Computed values

At the r2SCAN meta-GGA level, the barium tungsten oxide BaWO₃ (space group Pm3̄m) shows a Poisson's ratio (Voigt–Reuss–Hill average) of 0.291, an isotropic aggregate V_P of 6.059 km s⁻¹, a speed of sound (shear waves, polycrystal) of 3.291 km s⁻¹ and an elastic Debye temperature θ_D of 461.5 K.

At the DFT-LDA level, zinc-blende cadmium selenide shows a Poisson's ratio (Voigt–Reuss–Hill average) of 0.371, an isotropic aggregate V_P of 3.701 km s⁻¹, a speed of sound (shear waves, polycrystal) of 1.673 km s⁻¹ and an elastic Debye temperature θ_D of 186.7 K. In experiments on CdSe (P63mc), the Poisson's ratio is 0.38 (polycrystal, 295 K, from pulse-echo speeds of sound), the longitudinal speed of sound is 3.63 km/s, the transverse speed of sound is 1.59 km/s and the Debye temperature is 180 K.

According to r2SCAN meta-GGA, cubic perovskite CaMoO3 (space group Pm-3m) has a Poisson's ratio (Voigt–Reuss–Hill average) of 0.345, an isotropic aggregate V_P of 7.744 km s⁻¹, a speed of sound (shear waves, polycrystal) of 3.765 km s⁻¹ and an elastic Debye temperature θ_D of 547.8 K.

At the DFT (PBEsol) level, diamond cubic silicon shows a Poisson's ratio (Voigt–Reuss–Hill average) of 0.230, a H_V (empirical estimate) of 9.302 GPa, an isotropic aggregate V_P of 8.701 km s⁻¹, a speed of sound (shear waves, polycrystal) of 5.150 km s⁻¹ and an elastic Debye temperature θ_D of 624.9 K. As measured, it has a Poisson's ratio of 0.27 (298 K), a Knoop hardness of 1150 kgf/mm² (cubic, 298 K), a longitudinal speed of sound of 9 km/s (cubic), a transverse speed of sound of 5.84 km/s (approximate) and a Debye temperature of 636 K (diamond, calorimetric, low-temperature limit).